First-principles data

We ran HSE06@PBE on Ge2SSe (P21/m) and found that its calculated minimum direct energy gap is 1.613 eV. Experiment gives Ge2SSe (alloy, Pnma) a smallest direct gap of 1.38 eV (polarised absorption and photoreflectance).
When Sn3SiO8 (Cmmm, no. 65) is calculated with DFT-PBE, the cell length a is 6.607 angstrom, the cell length b is 6.622 angstrom, the c is 6.229 angstrom, the crystallographic density D_x is 6.242 g/cm³ and the average distance from each atom to its closest neighbor is 1.928 angstrom.
When a sheet of Sc2Se2Te is calculated with DFT-PBE, the calculated VBM–CBM gap is 0.56 eV.
When InZn2CuSe4 (I-42m, no. 121) (at 0.5 GPa) is calculated with PET-MAD-S 1.6+D3(BJ) (machine-learned potential), the cell volume per atom is 23.1 Å³/atom.